DFT results

According to PBEsol, a (110) slab of NbWGe4 in C2/m (12.4 Å film) has an average nearest-neighbor distance of 2.657 angstrom, a slab thickness between the outermost nuclei of 11.22 angstrom and a shortest nearest-neighbor distance of 2.621 angstrom.
According to PBEsol, a (110) slab of fluorite neptunium dioxide (7.5 Å film) (remark: doubtful) has a calculated VBM–CBM gap of 0.00 eV. Experiment gives NpO2 (Fm-3m) an optical gap of 2.85 eV (give or take 0.1, at room temperature, by optical absorption, on an epitaxial film).
At the rVV10 level, an atomically thin sheet of NbNiTe5 in Cmcm (1 layer) shows a D(E) averaged from about 0.2 eV below to about 0.2 eV above E_F of 0.342 states/eV per atom.
According to MS-PBEl, a neutral Ag-on-Sb antisite defect (Ag_Sb) in RbNaAgSb in P21/m (32-atom cell, from the pure elements) (remark: doubtful: it includes the strain energy of another functional's geometry) has a defect formation energy of 2.56 eV.
According to mBEEF, IrCoGe2Si2 in C2/m has a D(E) averaged from about 0.4 eV below to about 0.4 eV above E_F of 0.362 states/eV per atom.
According to HSEsol+SOC, a (001) slab of Sc2IrO6 in P42/mnm (18.7 Å film) has a D(E) averaged from about 0.2 eV below to about 0.2 eV above E_F of 0.354 states/eV per atom.
According to PBEsol, SrRuFeO6 in P312 (remark: doubtful) has a bulk modulus B_0 of 107 GPa.
At the HSE06 level, La2Sc4Ge3O2 in I4/mmm (remark: doubtful: it includes the strain energy of another functional's geometry) shows a formation enthalpy of -1.77 eV atom⁻¹.
At the MS-B86bl level, 2H delafossite copper aluminum oxide shows a calculated max. energy gap near E_F of 2.060 eV and a calculated HOMO-LUMO gap of 2.060 eV.
According to HSE06, Sn substituting for As in NaScAs2O7 in C2 (25% Sn) has a calculated max. energy gap near E_F of 3.018 eV, a calculated HOMO-LUMO gap of 2.108 eV, a total magnetic moment per cell of 1 μB and a largest on-site spin moment of 0.811 μB.
According to r²SCAN, a (001)-oriented film of Pd2Al (about 15 Å thick, with Ag for the outermost Pd) has an electron work function of 4.29 eV.
According to DD-r2SCANH, a neutral Se vacancy (site 1 of 4) in Cd3ZnSe4 in Pm (32-atom cell) has a calculated max. energy gap near E_F of 2.694 eV and a calculated HOMO-LUMO gap of 2.694 eV.